Calculations on STaTe3Ti in P3m1 with PBEsol+DMFT yield a largest screened d-shell local moment in the paramagnetic phase of 0.108 Bohr magnetons, a largest unscreened (instantaneous) d-shell local moment of 1.565 Bohr magnetons and a mass enhancement factor of 1.053. Calculations on Cr3Cu2SbSe8 in R-3m (++− spin pattern) with HSE06 yield a highest spin moment of any atom of 3.028 Bohr magnetons. Calculations on Np2Rh2Sn in P4/mbm (+2% [001] uniaxial strain) with PBEsol yield a magnetic moment per atom of 1.31 μB per atom. Calculations on BTe in Fmm2 (applied [010]–[100] shear of +3.38%) with r2SCAN+rVV10 yield a strain energy of 1.163 meV/atom and a shear stress component of 0.509 GPa. Calculations on Ba2Au4Zn3Ga in P-4m2 (+4.5% biaxial strain in the (001) plane, other dimensions held) with r²SCAN (remark: doubtful) yield a strain energy of 34.64 meV/atom. Calculations on HI2La in R3m with HSE06+D3(BJ) (remark: doubtful: it includes the strain energy of another functional's geometry) yield an E_f of -1.74 eV per atom. Calculations on CuO3Y in R-3c with PBEsol yield a N(E) within ~0.2 eV of EF of 0.245 states/eV per atom. Calculations on SnU in Pm-3m with optB86b-vdW yield a V/N of 25.5 Å³/atom. Calculations on Bi2Te3 (bismuth telluride) in Fdd2 (-1% (100) biaxial strain) with PBEsol yield a maximum first-shell bond length around bismuth of 3.302 Å and a lattice strain perpendicular to the (100) planes of 0.910 %. Calculations on Cu4Sc3 in I4/mmm (+1.6% biaxial strain in (001), no Poisson relaxation) with r2SCAN+rVV10 yield a calculated band gap Eg of 0.00 eV. With LDA+SOC, we obtain for Ne in Im-3m (at 2 GPa) a calculated band gap Eg of 11.80 eV. When Ne (solid, Fm-3m) at ambient pressure is measured, the band gap is 21.4 eV (between occupied and unoccupied single-particle bands). Calculations on HfSn2SSe5 in P3m1 with rev-vdW-DF2 yield a V/N of 25.5 Å³/atom. With r²SCAN, we obtain for CuGaSe4Si in Ama2 a V/N of 23.4 Å³/atom. Calculations on AuBe5-type Ni5U (+4.5% biaxial strain in (111), no Poisson relaxation) with r²SCAN yield a strain energy of 65.92 meV/atom and an avg. in-plane stress (+ = tension) of 16.76 GPa. With r²SCAN, we obtain for AsBa2GeSb in P2_1/m a V/N of 34.4 Å³/atom. With HSE06, we obtain for BaPdS2 in Cmcm (-3% (001) biaxial strain) a calculated minimum direct band gap of 1.723 eV, a strain energy of 17.34 meV/atom and an avg. in-plane stress (+ = tension) of -3.682 GPa. Calculations on W3C (tritungsten carbide) in Pnma (at the lattice parameters of Cr3C) with HISS yield a calculated band gap Eg of 0.00 eV. Calculations on MoRh2 in I4/mmm with MACE-MPA-0 (machine-learned potential) yield a minimum optical phonon frequency ω_min at the Γ point (imaginary modes negative) of 118.9 1/cm. With PBEsol, we obtain for CCe2N2O2 in P-3m1 a calculated density of 5.469 g/cc, a nearest-neighbor distance averaged over all atoms of 1.852 Å, a unit cell dimension a of 3.868 Å, a cell parameter along the c axis of 8.254 Å and a mean bond length between the Ce site and its 7 nearest neighbours of 2.459 Å. As measured, it has a = 3.944 Å (powder X-ray diffraction). Calculations on Eu4GaLi4Sn3 in P6_3mc with PBE+U yield an E_f of -0.45 eV per atom. With PBEsol, we obtain for Rh2CoCuAl4 in R-3m (remark: without LO-TO splitting) an ω_max(Γ) of 339 1/cm. Calculations on B2 PdAl in Pm-3m with rev-vdW-DF2 yield a N(E) within ~0.2 eV of EF of 0.317 states/eV per atom and a mean magnitude of the group velocity on the Fermi surface of 10.53 10⁵ m/s. With r²SCAN, we obtain for CoFeNi4Pt4 in P4mm a V/N of 12.8 Å³/atom. Calculations on C2N2Nb3V in P3m1 with HSE06 yield a V/N of 10.4 Å³/atom.